Simulation summary

Within SCAN, Ru2O3F (space group Amm2, orthorhombic) is found to have a largest local moment of 0.59 Bohr magnetons, a μ0M of 0.06 T and an absolute DOS spin polarization at EF of 42 %. Within r2SCAN+rVV10, the SrKP(102) surface (space group P4/nmm, tetragonal) is found to have a surface energy per unit area of 0.45 J/m². Within r2SCAN, the GaNb2C MAX phase(0001) surface (space group P63/mmc, hexagonal) is found to have a surface energy per unit area of 2.40 J/m². IrScTe3 (space group Pca21, orthorhombic) was studied in r2SCAN, where its average volume per atom equals 25.8 A^3/atom. Within PBEsol, PdCaSi3 (space group I4mm, tetragonal) is found to have a ρ_calc of 4.43 g/cc, a signed distance to the hull of all other phases (positive above) of -10 meV per atom and an electronic density of states at the Fermi level N(EF) of 0.31 per eV per atom. Within r2SCAN, the (10-1) surface of FeCoSi2 (space group P21/m) is found to have a surface energy per unit area of 2.16 J/m². Within r2SCAN, MnP-type PtGe is found to have a net magnetization of 0.00 μB per atom. Within a learned potential, harmonic, on a structure that the potential relaxed and DFT didn't, RuPdYO6 (space group P21/m, monoclinic) is found to have a minimum optical mode frequency at Γ from a machine-learning force field (MLFF, imaginary modes negative) of 76 cm-1, an ω_max(Γ) (MLIP, no LO-TO splitting) of 757 cm-1, a MLIP-predicted frequency of the softest cell-doubling mode (negative for an unstable mode) of 39 cm-1, a MLIP minimum phonon frequency ω_min (negative if imaginary, otherwise 0) of 0 cm-1, a maximum phonon frequency (machine-learning potential) of 769 cm-1 and a MLIP-predicted mean phonon wavenumber of 374 cm-1. Within r2SCAN, GaCu14Ge (space group Amm2, orthorhombic) is found to have a compression modulus of 151 GPa. InS (space group P63/mmc, hexagonal) was studied in r2SCAN+rVV10 with independent particles and HSE06's gap, where absorption reaches 1 per μm, where its photon energy at which the absorption coefficient reaches 1 μm⁻¹ equals 1.71 eV. Within r2SCAN+rVV10, PoTe (space group P2, monoclinic) is found to have a net magnetization of 0.00 μB per atom. Within perturbation theory (r2SCAN), cubic antiperovskite AuK3O (temperature: 900, bands: hse06, carriers: holes, doping: 19) is found to have an electronic relative permittivity εel provided to AMSET of 4.3. Ta3CaON5 (space group P1, triclinic) was studied in r2SCAN, where its compression modulus equals 203 GPa. FeF3 (space group P6322) was studied in r2SCAN+U, where its average volume per atom equals 11.8 A^3/atom. Experimentally, FeF3 (R-3c) has a volume of 12.98 Å³/atom (diffraction). Within linear response in r2SCAN, Sn3Cu4Ge (space group P-6m2, hexagonal) is found to have an electron-phonon coupling constant λ of 0.45. Within HSE06 with spin-orbit coupling where it matters, at 300 K, ZnBPO (space group R3m, rhombohedral) is found to have a m*_DOS,e (HSE06) of 0.32 m_0. Mg2Be8Se7S3 (space group P-4m2) was studied in a learned potential, Reuss's bound at 300 K, on a structure that the potential relaxed and DFT didn't, where its KR (300 K, MLIP) equals 78.6 GPa. Within r2SCAN, AlGaY (space group P-6m2, hexagonal) is found to have an average volume per atom of 21.4 A^3/atom. Within r2SCAN+U, Mo4Tl2O13 (space group R3, rhombohedral) is found to have a signed distance to the hull of all other phases (positive above) of 26 meV per atom. Within r2SCAN, TcNb9Hf2 (space group Pmma, orthorhombic) is found to have an average volume per atom of 18.2 A^3/atom. LuCuMgTe3 (space group R3m) was studied in HSE06, where its computed smallest direct gap equals 2.18 eV. ZnNb2Zr2 (space group I4/mmm, tetragonal) was studied in PBEsol, where its compression modulus equals 130 GPa. Ta3Zr2C4O (space group R-3m, rhombohedral) was studied in r2SCAN with the coupling to phonons, where its r2SCAN Sommerfeld coefficient equals 16.85 mJ/(mol K²). Co3BeSi4 (space group R-3m) was studied in linear response in PBEsol, where its electron-phonon coupling constant λ equals 0.36. Within harmonic phonons in HSE06 (as a correction to r2SCAN's, with PBEsol's Born charges), Gd2SrO4 (space group Pnma, orthorhombic) is found to have a one-dimensional root-mean-square displacement of strontium at 298 K (HSE06) of 0.089 angstrom and an average vibrational frequency of Sr (HSE06) of 130 cm-1. Sb2O(SeO3)2 (space group Imm2) was studied in HSE06+D3, where its computed E_gap equals 4.24 eV. calcite-type ScBO3 (space group R-3c, rhombohedral) (temperature: 300) was studied in r2SCAN, where its lattice contribution to the thermal conductivity at 300 K, maximized over direction (Boltzmann equation, r2SCAN functional) equals 18.33 W m-1 K-1, its average lattice thermal conductivity κL at 300 K without isotope scattering (Boltzmann transport equation, r2SCAN) equals 18.13 W m-1 K-1, its four-phonon (4ph) share of scattering among the phonons responsible for heat transport at 300 K from the Peierls–Boltzmann equation in r2SCAN equals 4.7 %, its phonon mean free path at 50% cumulative lattice thermal conductivity at 300 K (BTE, r2SCAN) equals 32.7 nm, its r2SCAN phonon thermal conductivity in the a direction at 300 K from Boltzmann transport theory equals 18.33 W m-1 K-1 and its lattice thermal conductivity along the b axis at 300 K (BTE, r2SCAN) equals 18.33 W m-1 K-1. In the lab, it shows a thermal conductivity of 23 W/(m K) (along c, 300 K, absolute steady-state longitudinal heat flow). Within r2SCAN, the Pd2GeAs(011) surface (space group Pmn21, orthorhombic) is found to have a surface energy per unit area of 0.90 J/m². Sn2Ge (space group P43212, tetragonal) was studied in r2SCAN, where its formation energy from the elements equals 0.13 eV/atom. CoFeMnSi (space group P42/mmc, tetragonal) was studied in r2SCAN, where its shear modulus G equals 125 GPa and its elastic modulus equals 319 GPa. LaAl2AcO6 (space group Fm-3m) (temperature: 300, mass of: Ac, mass: 144.2) was studied in Boltzmann equation in PET-MAD, on a structure that the potential relaxed and DFT didn't, with Ac's mass set to 144.2, where its mean phonon thermal conductivity at 300 K from ML-potential Boltzmann transport with mass substitution on one element equals 10.50 W m-1 K-1, its largest eigenvalue of the κl tensor at 300 K (Peierls–Boltzmann equation, machine-learned force field, mass of one species rescaled) equals 10.50 W m-1 K-1, its Boltzmann-transport lattice thermal conductivity κl along the poorest-conducting direction at 300 K from a machine-learned force field after mass substitution on one element equals 10.50 W m-1 K-1, its ratio of maximum to minimum directional lattice thermal conductivity at 300 K from the Boltzmann transport equation with a machine learning potential and a modified atomic mass for one element equals 1.00, its directionally averaged lattice thermal conductivity of the isotopically pure crystal at 300 K from the Boltzmann transport equation using a machine-learned interatomic potential, with a modified mass for one element equals 10.77 W m-1 K-1 and its average phonon linewidth-to-frequency ratio at 300 K from the Boltzmann transport equation using a machine-learned potential with the mass of one element altered equals 1.88 %. Within r2SCAN, the CaTe2(100) surface (space group Pa-3, cubic) is found to have an ionization energy of 5.41 eV.